Calculated properties

Compound & Symmetry & System & Functional & Remark & Result & measured \\
\hline
HfZrPd4 & F-43m & - & r2SCAN & - & atomic volume 17 Å^3/atom & - \\
V2CO & I4_1/amd & - & AM05+U & - & calculated band-gap energy 0.0 eV & - \\
Rb2HOBr & P2_1/m & +1% uniaxial deformation along [001] & r2SCAN & - & largest Br–ligand distance in the first coordination shell 3.921 angstrom; strain averaged over the two transverse directions -0.312 % & - \\
ZnSnSb2 & I-42d & +0.75% biaxial strain in the (110) plane & HSE06 & - & calculated band-gap energy 0.4 eV & unstrained ZnSnSb2 (chalcopyrite, I-42d): band gap 0.4 eV (298 K) \\
Ba2IrCu & R3m & biaxial ε∥ = -0.75%, (0001) plane & PBEsol & - & lowest zone-center optical phonon frequency (negative if imaginary) 58.75 1/cm & - \\
Ga2Te3 & I41md & -0.75% biaxial strain in the (001) plane & PET-MAD-S 1.6 (machine-learned potential) & - & strain-induced change in total energy 0.754 meV atom⁻¹; direction-averaged in-plane stress σip (positive for tension) -0.463 GPa & - \\
Hg2Zn3Se4Te & R3m & -0.5% biaxial strain in the (0001) plane & SevenNet-l3i5+D3(BJ) (machine-learned potential) & - & atomic volume 26 Å^3/atom & - \\
hexagonal diamond Si & P63/mmc & - & r2SCAN & - & atomic volume 20 Å^3/atom & Si (Fd-3m): volume 20.02 Å³/atom (298 K, diffraction) \\
Hf2Ni2AlSb & I-42d & - & HISS & - & bulk modulus 146 GPa & - \\
HfNbSi2CGe3 & Cm & - & MACE-MPA-0 (machine-learned potential) & - & formation energy from the elements 0.1 eV/atom & - \\
RePt5 & Cmmm & - & SOGGA & - & formation energy from the elements 0.0 eV/atom & - \\
lithium niobite (LiNbO2) & - & biaxial ε∥ = -1%, (10-10) plane & PET-OMat-S+D3(BJ) (machine-learned potential) & without LO-TO splitting & top zone-centre optical mode 706 1/cm & - \\